First-principles data

Compound, Symmetry, System, Method, Remark, Result, observed
MgRh5, P-62m, -, HSE06, without LO-TO splitting, highest zone-center phonon frequency 321 cm⁻¹, -
KAlO2, Pna21, at the lattice parameters of AgAlO2, HSE06, -, lowest optical phonon at the zone centre (negative if imaginary) -79.51 cm⁻¹, -
CaGaN, P42/mmc, -, HISS, -, calculated band gap 0.00 eV, -
Be2HgZnSe4, Cm, -, PBEsol, -, bulk modulus 65 GPa, -
Pb2ZrNbO6, R3m, -, PBEsol+DMFT, -, largest lasting moment of a d shell in the paramagnet 0.365 μB; largest instantaneous moment of a d shell 1.470 μB; mass enhancement of the quasiparticles 1.342, -
BaSI, Immm, -, PBEsol, -, hole mass (harmonic mean over directions) 2.865 m_e; shear modulus (Hill average) 7.23 GPa; Young's modulus (Hill average) 19.36 GPa; Poisson's ratio (Hill average) 0.339; longitudinal speed of sound in a polycrystal 2.609 km/s, -
TaNbGe, I4mm, -, r2SCAN, -, "density of states within about 0.2 eV of the Fermi level 0.466 states/eV per atom; mean Fermi velocity 5.079 10⁵ m/s; Drude plasma energy (mean over directions) 4.679 eV; Drude plasma energy (in the basal plane) 4.209 eV; Drude plasma energy (along c) 5.498 eV; resistivity times mean free path, ρλ (mean over directions) 13.61 10⁻¹⁶ Ω m²", -
BaSrPF, P4/nmm, -, r2SCAN, -, volume 27.8 Å³ per atom, -
C54 TiSi2, Fddd, "-3.6% biaxial strain in the (001) plane, other dimensions held", r2SCAN, -, lowest optical phonon at the zone centre (negative if imaginary) 205.6 cm⁻¹, -
Cu3Zn, P-6m2, -, optB86b-vdW, -, volume 12.2 Å³ per atom, -
In3Ga5Se5S3, P3m1, P = 2 GPa, HSE06+D3(BJ), -, lowest optical phonon at the zone centre (negative if imaginary) 19.55 cm⁻¹, -
SrMgPt2Sn, I-4m2, -, PET-MAD-S 1.6 (machine-learned potential), -, formation energy -0.91 eV per atom, -
TiNb2Ru5Al2, P4/mmm, -, r2SCAN, -, density of states within about 0.2 eV of the Fermi level 0.379 states/eV per atom, -
Mg3Nb2O8, C2/m, uniaxial [001] strain of -3%, PBEsol, -, lowest optical phonon at the zone centre (negative if imaginary) 119.1 cm⁻¹, -
Y2CoSn3, Cm, -, N12, -, density of states within about 0.2 eV of the Fermi level 0.612 states/eV per atom, -
LiTaIrAl, F-43m, -, r2SCAN, -, mean lattice thermal conductivity at 300 K 38.28 W/(m K); mean lattice thermal conductivity at 300 K with a single isotope of each element 38.60 W/(m K), -
Ag2B2SeTe3, C2, ε_biax = -1.5% in the (001) plane, r2SCAN, -, calculated band gap 1.26 eV, -
NbCu2, Immm, on the lattice of NbPd2, PET-MAD-S 1.6 (machine-learned potential), -, lowest optical phonon at the zone centre (negative if imaginary) 121.0 cm⁻¹, -
MgCd2S2Se, Imm2, -, PBEsol, -, volume 25.1 Å³ per atom, -
Nb2WMoC4, P3m1, -, LDA, -, formation energy -0.22 eV per atom, -
ZnIn3SbTe4, P1, at the lattice parameters of ZnIn3AsTe4, HSE06, -, calculated smallest direct gap 1.580 eV, -
Pb4SSe2Te, P4/mmm, +1% biaxial strain in the (001) plane, PBEsol, without LO-TO splitting, highest zone-center phonon frequency 183 cm⁻¹, -
YPd2Sn, Fm-3m, P = 5 GPa, r2SCAN, -, lattice constant a 6.667 Å; density 9.425 g/cm³; mean distance to the nearest neighbour 2.887 Å; shortest distance from Pd to its first shell of neighbours 2.887 Å; longest distance from Pd to its first shell of neighbours 2.887 Å; change in volume -3.735 %, YPd2Sn (Fm-3m) at ambient pressure: a = 6.719 Å (powder X-ray diffraction)
cinnabar-type HgTe, -, -, HSE06, -, calculated band gap 0.80 eV, HgTe (F-43m): band gap = 0.0 eV (300 K)